Simulation summary

* ZnBi2Te (space group R3m), at the lattice parameters of ZnSb2Te: BEEF-vdW bulk modulus 36 GPa
* CsRb3Cu2Sn2 (space group Pm): HSE03 theoretical band gap 0.00 eV
* Ti6IrBi (space group Pm-3), at 1.5 GPa: vdW-DF-C09 volume 16.4 Å³/atom
* Pd5PbSb (space group P4/mmm): PET-MAD-S 1.6 (machine-learned potential) volume 17.9 Å³/atom
* ZrPtGe (space group Pnma), (001) in-plane biaxial strain of +1%: PBEsol volume 17.0 Å³/atom; vs measured: unstrained ZrPtGe (Pnma): volume 16.91 Å³/atom (295 K, diffraction)
* Cr3SnO8 (space group P2): PET-OMat-S (machine-learned potential) volume 10.6 Å³/atom
* La12CoAuIn4 (space group P-62m): HSE06 theoretical band gap 0.00 eV
* FePtAl2 (space group P4/mmm): PBEsol density 9.961 g/cm³, mean distance to the nearest neighbour 2.506 Å, lattice constant a 2.951 Å, lattice constant c 5.835 Å, mean distance from the Pt site to its 14 nearest neighbours 2.767 Å
* HfTi3C2N2 (space group Pmmm): r²SCAN longest distance from C to its first shell of neighbours 2.234 Å
* Ba2FeTaO6 (space group P4/mmm), on the lattice of Sr2FeTaO6: mBEEF (remark: doubtful: the k-mesh, or the interpolation on it, may be too coarse) net magnetic moment 0.47 μB/atom
* LaCdIn2Al4 (space group P4/mmm), +3% uniaxial strain parallel to [110]: SevenNet-0 (machine-learned potential) volume 23.7 Å³/atom
* RbNa2Cu3P2 (space group R-3m): PBEsol+D3 theoretical band gap 0.33 eV